Calculated properties

Crystal	Symmetry	Theory	Remark	Result	measured
orthorhombic Al₂Fe₃B₂	Cmmm	r2SCAN	the magnetic order is undecided	magnetic moment per atom 0.00 μ_B/atom	-
rhombohedral ScBiO₂	R3̄m	r2SCAN+rVV10	-	formation energy -2.60 eV per atom	-
V3CrNi8	Fmmm	PBEsol	-	D_calc 8.60 g cm⁻³; ΔE vs. competing phases 30 meV per atom; electronic DOS g(EF) 0.78 per eV per atom	-
monoclinic TiYLaO₅	P2₁/c	r2SCAN	-	magnetic moment per atom 0.00 μ_B/atom	-
Mn3Se2S	P-6m2	r2SCAN+rVV10	-	formation energy -0.90 eV per atom	-
tetragonal CoLuC	P4/nmm	PBEsol+DMFT at 600 K with a fixed double counting, paramagnetic	-	DMFT bandgap Eg in the PM phase 0.0 eV; mass enhancement m*/m from DFT+DMFT 3.73; Sommerfeld constant per formula unit calculated within DMFT 64.0 mJ/(mol K²); largest equal-time local moment ⟨m_z²⟩^(1/2) from dynamical mean-field theory (DMFT) 1.75 μ_B; largest persistent on-site moment along one axis in the paramagnetic DMFT solution 1.21 μ_B	-
NaMnAs	P4/nmm	r2SCAN	-	max. atomic moment 3.96 μ_B; saturation magnetic polarisation Js 0.00 T; energetic preference for ferromagnetism over the lowest-lying alternative ordering -460 meV per magnetic atom	ordered moment 4 μB (tetragonal Cu2Sb-type, powder, for Mn, neutron diffraction)
MgCr(CO3)2	P-1	r2SCAN+U+rVV10	-	D_calc 2.69 g cm⁻³; ΔE vs. competing phases 154 meV per atom	-
Rb4Ba6Ni5Ir5O30	R-3m	r2SCAN	-	shear modulus G 38 GPa; elastic modulus (E) 100 GPa	-
cubic MnHfSb	F4̄3m	r2SCAN	-	volume per atom 20.4 Å³ per atom	-
trigonal PbGe₂O₆	P3̄1m	r2SCAN, of the electrons alone, at long wavelengths	-	n 2.365; birefringence 0.108	-
Zn2SiO4	P4122	HSE06	-	calculated smallest direct gap 4.58 eV	Zn2SiO4 (willemite, R-3): band gap 5.4 eV
Ba2SrCa2(BO3)3Cl	C2221	DD-RSH-CAM with spin-orbit coupling	-	calculated E_gap 7.66 eV	-
orthorhombic Sc₂GeS₅	Pmmn	r2SCAN+rVV10	-	formation energy -1.51 eV per atom	-
LuFeC	P42/mmc	r2SCAN	-	D_calc 9.05 g cm⁻³; ΔE vs. competing phases 34 meV per atom; crystal binding energy relative to isolated atoms 5.84 eV per atom; electronic DOS g(EF) 0.34 per eV per atom	-
monoclinic Nb₂Ti₃Sb	C2/m	r2SCAN	-	volume per atom 17.9 Å³ per atom	-